Computed values

## YZrTiNi9 (R3m), +2% biaxial strain in the (0001) plane
HSE results
mean density of states in a window of roughly ±0.4 eV centred on E_F: 0.644 states/eV per atom
E_strained − E_unstrained: 9.556 meV/atom
mean in-plane normal stress in the tension-positive convention: 5.658 GPa

## GaAlTe2 (P-6m2)
PET-OMAD-S+D3(BJ) (machine-learned potential) results
K_0: 36 GPa

## Ti2V2Si2C (Cm), at 9 GPa
r²SCAN results
cell length a: 9.848 Å
cell parameter along the b axis: 2.946 Å
unit-cell parameter c: 7.164 Å
density: 5.010 g/cm3
⟨d_NN⟩: 2.143 Å
shortest center-to-vertex distance in the Si coordination polyhedron: 2.411 Å

## CrWN2 (Pmm2), +1.6% biaxial strain in the (001) plane
WC results
mean density of states in a window of roughly ±0.2 eV centred on E_F: 0.661 states/eV per atom
Fermi velocity averaged over the Fermi surface: 3.252 10⁵ m/s

## CaAl2Se2S2 (P-4)
TASK results
calculated band gap E_g: 5.3 eV

## sulvanite-type copper tantalum sulfide (P-43m)
evGW@r2SCAN results
remark: doubtful: the step to a band edge, which was taken from another method's bands, may not hold here
calculated band gap E_g: 3.1 eV
measured: band gap 2.75 eV (sulvanite)

## MgCdTe2 (R3m)
DFT-LDA results
mean atomic volume: 33 Å³/atom

## Y2Si2Se7 (C2/m)
MGGAC results
electron effective mass m*: 0.37 m_0

## orthorhombic antimony triselenide, +1.5% shear strain between [001] and [010]
HSE06+D3 results
⟨d_NN⟩: 2.620 Å
shortest center-to-vertex distance in the Se coordination polyhedron: 2.580 Å
maximum distance from Se to its first-shell neighbors: 2.788 Å

## zinc polonide (F-43m)
r²SCAN results
density: 7.198 g/cm3
⟨d_NN⟩: 2.739 Å
cell length a: 6.326 Å
average Zn-site bond length (4 nearest neighbors): 2.739 Å
measured: density 7.2 g/cm³ (sphalerite), a = 6.309 Å (X-ray powder diffraction)

## C16H4F10N4 (P-1), at 4 GPa
HSE06+D3(BJ) results
electron effective mass m*: 2.04 m_0

## CuAu-type NiPt
DFT-LDA results
remark: doubtful
mean atomic volume: 12 Å³/atom

## MgAsP (C222), +0.75% shear strain between [001] and [010]
r²SCAN results
calculated band gap E_g: 1.4 eV

## GdNiIn4Ge2 (R-3m)
MACE-MPA-0 (machine-learned potential) results
lowest zone-centre optic mode frequency (negative when imaginary): 48.77 cm-1

## Ti5Cd3 (Cmmm)
HSE results
calculated band gap E_g: 0.0 eV

## LaNiO3 (Pm-3m)
MACE-MPA-0 (machine-learned potential) results
energy relative to the R-3c phase: 38.51 meV/atom

## AlBiSe (Pnma)
r²SCAN results
calculated minimum direct band gap: 1.241 eV

## L12 Pd3Sn, +3% biaxial strain in the (111) plane, other dimensions held
GGA-PBEsol results
E_strained − E_unstrained: 32.37 meV/atom
mean in-plane normal stress in the tension-positive convention: 10.10 GPa

## Ga4BP4Sb (R3m)
MACE-MPA-0 (machine-learned potential) results
E_f: -0.1 eV per atom

## TiSn2S5Se (Cm)
M05-2X results
calculated minimum direct band gap: 3.993 eV

## KGaBr6 (P1), on the lattice of RbGaBr6
r²SCAN results
remark: doubtful
electron effective mass m*: 2.18 m_0

## RhSi2 (Fm-3m)
PET-MAD-S 1.6 (machine-learned potential) results
remark: without LO-TO splitting
highest-frequency Γ mode without LO–TO splitting: 286 cm-1

## TiNi5 (C2/m)
r²SCAN results
density: 8.526 g/cm3
⟨d_NN⟩: 2.469 Å
cell length a: 7.936 Å
cell parameter along the b axis: 3.530 Å
unit-cell parameter c: 5.009 Å
β (conventional cell): 108.7 deg

## Al2W2O7 (C2/m)
GGA-PBEsol results
mean atomic volume: 11 Å³/atom

## SiBiSe3 (R-3)
HSE06+D3 results
cell length a: 6.789 Å
density: 5.636 g/cm3
⟨d_NN⟩: 2.418 Å

## SnSi3 (P-4m2)
MACE-MPA-0 (machine-learned potential) results
E_f: 0.1 eV per atom

## Pb2SSe (P3m1)
r²SCAN results
mean atomic volume: 34 Å³/atom

## Ca8Co (Fm-3m)
PET-OMat-S (machine-learned potential) results
E_f: 0.1 eV per atom

## BaSc4O7 (Pmmn)
SG4 results
lowest photon energy hν with α ≥ 10 μm⁻¹: 4.674 eV
reflectivity at 589 nm: 12.72 %
index of refraction at 589 nm: 2.109
extinction coefficient κ (λ = 589 nm): 0.000
index of refraction at 193 nm: 2.510
extinction coefficient κ (λ = 193 nm): 1.289

## Cs2KInCl4 (Cm)
WC results
orientationally averaged effective hole mass (harmonic average): 0.543 m_0

## In3BP2Sb2 (Cm)
r²SCAN results
average B-site bond length (4 nearest neighbors): 2.297 Å

## La4BiSbS4 (P4/mmm)
HSE results
remark: doubtful: it includes the strain energy of another functional's geometry
E_f: -1.6 eV per atom